Calculated properties

With LAK, we obtain for Nb5Se2S2 (space group C2/m) a calculated electronic band gap of 0.00 eV.
Calculations on monoclinic AgF2 (space group P2_1/c, monoclinic) with PBE+D4 yield a calculated electronic band gap of 0.00 eV. In the lab, AgF2 (alpha-AgF2, Pbca) shows a band gap of 2.2 eV (ceramic, spectroscopic ellipsometry).
With WC, we obtain for orthorhombic HfWO4 (space group Cmmm, orthorhombic) a calculated electronic band gap of 0.00 eV.
Calculations on W2S3Se (space group P21/m) with HSEsol yield a calculated electronic band gap of 1.31 eV.
With r2SCAN+D3(BJ)-ATM+SOC, we obtain for a free-standing 2D crystal of monoclinic TaSnS2Se2 (space group Pm, monoclinic) (2 layers) a calculated electronic band gap of 0.00 eV.
With r2SCAN+D3(BJ), we obtain for monoclinic GeP (space group C2/m, monoclinic) a calculated electronic band gap of 0.46 eV. In experiments on GeP (C2/m), the band gap is 0.9 eV.
With DFT (PBEsol), we obtain for the (010) surface of ThWB4 (space group Cmmm) (9.6 Å film) a calculated electronic band gap of 0.00 eV.
Calculations on tetragonal NbP (space group I4_1md, tetragonal) with WC yield a calculated electronic band gap of 0.00 eV. Experimentally, it has a band gap of 0 eV (a metal, no gap).
Calculations on a (010)-oriented surface of monoclinic Cd2ZnSSe2 (space group Cm, monoclinic) (8.4 Å film) with HSE06@PBE yield a calculated electronic band gap of 2.43 eV.
With BLYP, we obtain for a (010)-oriented surface of orthorhombic Ru2Pt (space group Immm, orthorhombic) (7.6 Å film) a calculated electronic band gap of 0.00 eV.
Calculations on a (0001)-oriented surface of hcp Rh (space group P6_3/mmc, hexagonal) (8.7 Å film) with DFT-LDA yield a calculated electronic band gap of 0.00 eV. When bulk Rh (Fm-3m) is measured, the band gap is 0 eV (a metal, no gap).
Calculations on a free-standing 2D crystal of rhombohedral Zn2PI (space group R3m, rhombohedral) (1 layer) with HSE06@PBE yield a calculated electronic band gap of 2.14 eV.
Calculations on Al4BSb5 (space group Imm2) with DFT (PBE) yield a calculated electronic band gap of 0.43 eV.
Calculations on a (11-20)-oriented surface of wurtzite AlAs (4.0 Å film) with HSE06@PBE yield a calculated electronic band gap of 2.75 eV. Measurements on bulk AlAs (F-43m) find a band gap of 2.16 eV (298 K).
Calculations on a sheet of InGaSe2 (space group P3m1) (1 layer) with DFT-LDA yield a calculated electronic band gap of 1.68 eV.
With DFT (PBE), we obtain for a (11-20)-oriented surface of 2H-AuAlO2 (4.4 Å film) a calculated electronic band gap of 0.89 eV.